Crystal & Space group & Case & Theory & V/N [Å^3/atom] & experimental value \\
\hline
cubic Nb$_{3}$Rh & Fm-3m, No. 225 & - & HISS & 16.4 & Nb3Rh (Pm-3n): volume 16.73 Å³/atom (diffraction) \\
monoclinic ZnCd$_{2}$C$_{3}$N$_{6}$ & C2/m, No. 12 & +1% (010) biaxial strain & PBEsol & 12.2 & - \\
Nb6C2ON3 & Cm & -2.4% biaxial strain in the (001) plane & r2SCAN & 11.4 & - \\
orthorhombic ordered In$_{0.75}$Ga$_{0.25}$S & Cmcm, No. 63 & - & PBEsol & 24.0 & - \\
CsPbCO3F & P-6m2 & - & r2SCAN & 18.1 & volume 18.35 Å³/atom (293 K, diffraction) \\
cubic MgZrIrIn & F-43m, No. 216 & -1.5% (001) biaxial strain & PBEsol & 17.5 & - \\
trigonal ordered Hg$_{0.125}$Zn$_{0.875}$Te & P3m1, No. 156 & - & PBEsol & 28.7 & - \\
monoclinic KTlAu$_{2}$Te$_{2}$ & C2/m, No. 12 & - & PBEsol & 29.6 & - \\